Computed values

We ran r2SCANh on tetragonal Ga2Mg2BaN4 in P4/m, no. 83 and found that its volume is 13.3 Å³ per atom.
We ran r2SCAN+rVV10 on rhombohedral tellurium in R-3m, no. 166 (no spin) and found that its volume is 31.9 Å³ per atom. When Te (P3121) is measured, the volume is 34.00 Å³/atom (diffraction).
When rhombohedral NiHfAs in R3m, no. 160 is calculated with DFT (r2SCAN), the volume is 15.7 Å³ per atom.
When rhombohedral OsLa2Se in R-3m, no. 166 is calculated with DFT (r2SCAN), the volume is 27.9 Å³ per atom.
We ran DFT (r2SCAN) on tetragonal ordered Ta2W9As0.5P0.5 in P4mm, no. 99 and found that its volume is 16.0 Å³ per atom.
When monoclinic Zr4Bi4BaRb5CsO18 in P2/m, no. 10 is calculated with DFT (r2SCAN), the volume is 18.6 Å³ per atom.
We ran DFT (r2SCAN) on NaIrCdH6 in F-43m and found that its volume is 10.7 Å³ per atom.
We ran DFT (r2SCAN) on orthorhombic Sc4O3N2 in Cmcm, no. 63 and found that its volume is 11.3 Å³ per atom.
We ran DFT (r2SCAN) on tetragonal HfSc2Au2Ba4O8 in I4/mmm, no. 139 and found that its volume is 17.5 Å³ per atom.
We ran DFT (r2SCAN) on tetragonal strontium oxyorthosilicate in P4/ncc, no. 130 and found that its volume is 14.5 Å³ per atom. When it is measured, the volume is 14.45 Å³/atom (diffraction).
We ran DFT (r2SCAN) on tetragonal Al2Zn2Ru3 in I4/mmm, no. 139 and found that its volume is 13.4 Å³ per atom.
When monoclinic BeGeAsP in Cc, no. 9 is calculated with DFT (r2SCAN), the volume is 18.6 Å³ per atom.